DFT results

crystal & symmetry & system & measured & functional & mean atomic volume [Å³/atom] \\
\hline
Al₂Ge₃N₈Zn₃ & Pm & - & - & GGA-PBEsol & 11.5 \\
GaMn₃N & Pm-3m & - & volume = 11.85 Å³/atom (diffraction) & PET-OMat-S (machine-learned potential) & 10.8 \\
MgO₅Zr₂ & Cmcm & - & - & SevenNet-l3i5 (machine-learned potential) & 14.0 \\
BrIn & Cmcm & under 1.5 GPa pressure & BrIn (Cmcm) at ambient pressure: volume = 32.67 Å³/atom (diffraction) & PET-MAD-S 1.6 (machine-learned potential) & 30.1 \\
ordered Ta₀.₂₅Nb₀.₇₅C & Cmmm & biaxially strained by +1% in the (001) plane & - & MACE-MPA-0 (machine-learned potential) & 11.5 \\
NiSb₂ & Pnnm & biaxially strained by -1.2% in the (001) plane & unstrained NiSb2 (Pnnm): volume = 19.00 Å³/atom (diffraction) & GGA-PBE & 21.3 \\
N₅NbV₄ & R-3m & - & - & r²SCAN & 9.0 \\
AlGaO₃ & Pm-3m & - & - & LDA & 9.4 \\
NbSnS2Se2 & P2/m & -0.8% biaxial strain in the (100) plane & - & PBE+D3(BJ) & 22.3 \\
As₂In₇P₅ & R3m & uniaxial [0001] strain of -1.2% & - & MACE-MPA-0 (machine-learned potential) & 27.4 \\
Au₅Cu₃ & I4/mmm & - & - & EAM (force field) & 14.6 \\
CoTe₄Ti & P2/m & - & - & rVV10 & 26.2 \\
O₂SnZn & Pm & under 8 GPa pressure & - & MACE-MPA-0 (machine-learned potential) & 13.7 \\
ordered Ge₀.₇₅Si₀.₂₅O₂ & Immm & - & - & LDA & 8.8 \\
ordered Hf₀.₇₅Ti₀.₂₅O₂ & I-42m & - & - & GGA-PBE & 11.1 \\
Al₃BIn₂N₆ & Cm & - & - & GGA-PBEsol & 11.1 \\